DFT results

YAlB$_{4}$ (P6/mmm), (10-12) facet / r2SCAN / work function: 3.7 eV
HfNi$_{3}$B$_{2}$ (P6/mmm) / r2SCAN / formation energy: -0.5 eV per atom
CO2 (C2) / optB86b-vdW / formation energy: -1.0 eV per atom
ZrNiCu$_{2}$ (P4/mmm) / r2SCAN / volume: 14 Å³ per atom
K$_{3}$SrF$_{5}$ (P2$_{1}$/c) / r2SCAN / volume: 18 Å³ per atom
AlSbO$_{3}$ (R-3) / r2SCAN+rVV10 / density: 4.70 g/cm³ / cohesive energy: 5.43 eV/atom
Ba$_{3}$Zn$_{2}$O$_{5}$ (Cmcm) / r2SCAN / density: 5.91 g/cm³ / energy above competing phases: 53 meV/atom / cohesive energy: 4.65 eV/atom
CaTi$_{2}$C$_{14}$S$_{4}$ (P-1) / r2SCAN / volume: 13 Å³ per atom
Hf$_{3}$Mn$_{2}$GaN (Fd-3m), double counting: fixed, bands: r2scan, kelvin: 600 / r2SCAN+DMFT at 600 K with a fixed double counting, paramagnetic / paramagnet's gap by DMFT: 0.0 eV / mass enhancement by DMFT: 1.50 / electronic heat capacity coefficient γ by DMFT, per formula unit: 17.5 mJ/(mol K²) / paramagnet's largest lasting local moment along one axis by DMFT: 0.80 μB / largest instantaneous local moment along one axis by DMFT: 2.20 μB
FeO(OH) (R3m) / r2SCAN+U+rVV10 / shear modulus: 40 GPa / Young's modulus: 107 GPa
KAg$_{3}$Se$_{2}$ (C2/m) / r2SCAN+rVV10 / shear modulus: 13 GPa / Young's modulus: 36 GPa
Cd$_{2}$TeSe (Pmc2$_{1}$) / QSGW with the vertex / band gap by QSGW with the vertex: 1.84 eV / least direct gap by QSGW with the vertex: 1.84 eV
Heusler Co$_{2}$ZrSn / r2SCAN / net magnetic moment: 0.5 μB per atom [measured: saturation moment per atom 0.4525 μB]
Ti2TcO6 (Pnnm) / HSE06 / volume: 11 Å³ per atom
ZnAlGeN$_{3}$ (Pna2$_{1}$) / r2SCAN / net magnetic moment: 0.0 μB per atom
Ba$_{2}$HgSn (Fm-3m), (111) facet, another cut of the same face / r2SCAN+rVV10 / surface energy: 0.6 J/m²
NbP$_{2}$Se$_{7}$ (C2/m), spin-restricted / r2SCAN+rVV10 / density: 4.26 g/cm³ / cohesive energy: 3.58 eV/atom
Ti$_{2}$CrSn$_{4}$ (C2/m) / r2SCAN / net magnetic moment: 0.0 μB per atom
SrTl$_{2}$ (P6$_{3}$/mmc), reaction: uptake_N2 / the RPA on a reaction (on r2SCAN's orbitals) / energy given off on taking up N2 by the RPA: 0.28 eV per molecule
CsNa7S20 (Pm) / HSE06 / net magnetic moment: 0.0 μB per atom
MnCo$_{3}$ (P4/mmm) / r2SCAN / shear modulus: 110 GPa / Young's modulus: 276 GPa
InSnSiN3 (Cc) / r2SCAN+rVV10 / calculated least direct gap: 1.56 eV
ScGaSiO$_{5}$ (P-1) / r2SCAN / volume: 11 Å³ per atom
ZnGa$_{2}$HfS$_{6}$ (C2/m) / r2SCAN+rVV10 / density: 4.41 g/cm³ / energy above competing phases: 32 meV/atom / cohesive energy: 4.42 eV/atom
CaF2-type CoSi$_{2}$ / r2SCAN / net magnetic moment: 0.0 μB per atom
ScHf3N5 (P-1) / r2SCAN / density: 9.40 g/cm³ / cohesive energy: 7.17 eV/atom
CaCo$_{2}$P$_{2}$ (I4/mmm) / r2SCAN / bulk modulus: 99 GPa
LuAg3Sb2 (P4/nmm), no spin / r2SCAN+rVV10 / volume: 21 Å³ per atom
Ba$_{3}$Sr$_{4}$Hf$_{6}$V$_{2}$As$_{2}$O$_{17}$ (I4/mmm) / r2SCAN / shear modulus: 86 GPa / Young's modulus: 214 GPa
CuAl2-type FeSn$_{2}$, double counting: fixed, bands: pbesol, kelvin: 600 / PBEsol+DMFT at 600 K with a fixed double counting, paramagnetic / paramagnet's gap by DMFT: 0.0 eV / mass enhancement by DMFT: 3.90 / electronic heat capacity coefficient γ by DMFT, per formula unit: 62.1 mJ/(mol K²) / paramagnet's largest lasting local moment along one axis by DMFT: 1.44 μB / largest instantaneous local moment along one axis by DMFT: 2.14 μB
Rh5AuC4 (R-3m) / r2SCAN / volume: 12 Å³ per atom
Cs$_{3}$TlI$_{4}$ (R-3m) / r2SCAN / net magnetic moment: 0.0 μB per atom